Simulation summary

monoclinic LiCuSi₄P₆ (Cm) / TM (remark: doubtful: the gap is so narrow that the bands may be crossed or inverted) / computed electronic band gap 0.08 eV
orthorhombic Cd₂ZrO₄ (Pbam) / hybrid DFT (HSE06) / computed electronic band gap 3.02 eV
trigonal InGa₅Sb₆ (P3m1) / hybrid DFT (HSE06) / computed electronic band gap 0.41 eV
orthorhombic F (Fmmm), at 2 GPa / HISS / computed electronic band gap 6.79 eV
rhombohedral ordered Sn₀.₂₅Si₀.₇₅ (R3m), +1.6% biaxial strain in the (0001) plane / GW (G0W0@HSE06) / computed electronic band gap 0.92 eV
rhombohedral CdHfO₃ (R3̄) / SCAN+rVV10 / computed electronic band gap 3.50 eV
trigonal Be₂HgZn₃O₆ (P3m1) / CAM-B3LYP / computed electronic band gap 4.06 eV
α-ZnP₂ (P4₃2₁2), -2.25% uniaxial strain along [001] / hybrid DFT (HSE06) / computed electronic band gap 2.10 eV; vs expt.: unstrained ZnP2 (P41212): band gap = 2.21 eV (optical spectra)
monoclinic MnTa₂O₆ (C2/m) / GW (G0W0@r2SCAN) / computed electronic band gap 4.10 eV
trigonal Sr₃Ag₂Mg₂P₄ (P3̄m1), -1% biaxial strain in the (10-10) plane / DFT (LDA) / computed electronic band gap 0.27 eV
rhombohedral Sc₆InN₇ (R3̄) / evGW0@r2SCAN / computed electronic band gap 1.73 eV
trigonal MgLaCu₂Ge₂ (P3̄m1), on the lattice of MgLaPd2Ge2 / DFT (r2SCAN) / computed electronic band gap 0.00 eV